NaCu3O2 (space group R-3m); PBEsol; elastic constant C13 61.90 GPa; elastic constant C33 79.97 GPa; elastic constant C44 5.89 GPa; Poisson's ratio (Voigt–Reuss–Hill average) 0.457; aggregate compressional wave velocity VP 4.202 km s⁻¹; transverse elastic wave velocity in the polycrystal 1.180 km s⁻¹
ZrHf3C3Sn (space group P3m1), 6 GPa; PBEsol; average volume per atom 16.4 Å³ per atom
W2TiMoSe8 (space group Pmm2), (010) biaxial strain, ε = +1%; GFN1-xTB (tight binding) (remark: doubtful: it relaxed to a cell whose proportions differ from the given one's by over 8%); calculated bandgap energy 0.00 eV
Sc4N3F3 (space group C2), -1% uniaxial strain along [100]; PBEsol; maximum first-shell bond length around nitrogen 2.274 angstrom; average lateral strain 0.470 %
Ge3Si3N8 (space group Cc), +3% biaxial strain in the (001) plane; PBEsol; ΔE vs. the undeformed cell 25.40 meV/atom; mean in-plane normal stress in the tension-positive convention 11.70 GPa
TaSbO5 (space group Pm), (001) biaxial strain, ε = -3%; PBEsol (remark: without LO-TO splitting); highest phonon wavenumber at q = 0 (without LO–TO splitting) 978 cm⁻¹
MgMnSe2 (space group P-4m2); LDA; average volume per atom 24.2 Å³ per atom
rock-salt TiN (space group Fm-3m), uniaxial strain ∥ [110]: +0.5%; PBE; average DOS within approximately ±0.2 eV of the Fermi level 0.430 states/eV per atom; Fermi velocity averaged over the Fermi surface 6.931 10⁵ m/s; ΔE vs. the undeformed cell 0.289 meV/atom; σ_uniaxial (tensile > 0) 2.174 GPa
In2GaAlP4 (space group R3m); B3LYP; calculated bandgap energy 2.03 eV [expt.: Al0.25Ga0.25In0.5P (alloy, F-43m): band gap = 2.25 eV (disordered alloy, at direct-indirect crossover composition)]
Pb2SO5 (space group C2/m), uniaxial strain ∥ [010]: -3%; PBE; cell length a 14.12 angstrom; cell parameter along the b axis 5.633 angstrom; unit-cell parameter c 7.232 angstrom; crystallographic density Dx 6.677 g/cm3; mean nearest-neighbor separation 1.808 angstrom; smallest first-neighbour distance of lead 2.307 angstrom [expt.: Pb2SO5 (C2/m): a = 13.746, b = 5.696, c = 7.066 Å (on the paper's own axes); unstrained Pb2SO5 (C2/m): density = 6.92 g/cm³ (298 K)]
Mo3Cr3Ge2 (space group R32); r2SCAN; enthalpy of formation 0.01 eV/atom
Sn2Se3S (space group R-3m); LAK (remark: doubtful: it includes the strain energy of another functional's geometry); enthalpy of formation -0.37 eV/atom